* ordered In0.8Al0.2Sb (space group #82): PET-OMat-S (machine-learned potential) compression modulus 39 GPa
* ordered CdS0.5Se0.5 (space group #115), +4.5% (110) biaxial strain: GW (G0W0@HSE06) calculated E_g 1.74 eV
* KPbSb (space group P4/nmm): DFT (LDA) calculated E_g 0.00 eV
* LaYSb (space group P4/nmm): PET-MAD-S 1.6 (machine-learned potential) average volume per atom 31.2 A^3/atom
* BaAgCu (space group #187): hybrid DFT (HSE06) calculated E_g 0.00 eV
* Rb2ZnBr4 (space group #139): hybrid DFT (HSE06) calculated smallest valence-to-conduction band gap at the same k-point 3.805 eV
* L12 TiPd3 (space group Pm-3m), -1% biaxial strain in the (001) plane: SevenNet-l3i5 (machine-learned potential) average volume per atom 15.0 A^3/atom [observed: unstrained TiPd3 (Pm-3m): volume 13.94 Å³/atom (diffraction)]
* Zn3S2Se (space group #160), +1.5% (0001) biaxial strain: PBEsol+U E(ε) − E(0) 3.693 meV atom⁻¹, direction-averaged in-plane stress σ_ip (positive for tension) 2.136 GPa
* Zr2Pd3Si (space group #166): PBEsol+DMFT calculated E_g 0.00 eV
* Pb2AlTaO6 (space group #225), under 1.5 GPa pressure: GAM average volume per atom 12.5 A^3/atom
* SnSi4Ge2C (space group #6), -1% (001) biaxial strain: DFT (r2SCAN) lowest zone-centre optic mode frequency (negative when imaginary) 57.37 cm⁻¹
* half-Heusler HfRhAs: DFT (r2SCAN) (remark: without LO-TO splitting) maximum zone-center phonon frequency (no LO-TO splitting) 211 cm⁻¹
* ordered BeS0.5Se0.5 (space group #115), uniaxial strain ∥ [110]: +0.8%: GLLB-SC calculated smallest valence-to-conduction band gap at the same k-point 4.305 eV
* Cs2K2ZnBi2 (space group R-3m): DFT (LDA) (remark: without LO-TO splitting) maximum zone-center phonon frequency (no LO-TO splitting) 263 cm⁻¹
* Cu6GaGe (space group #187): LDA (VWN) calculated E_g 0.00 eV
* ordered Mg0.25Cd0.75O (space group #47): hybrid DFT (HSE06) calculated E_g 1.29 eV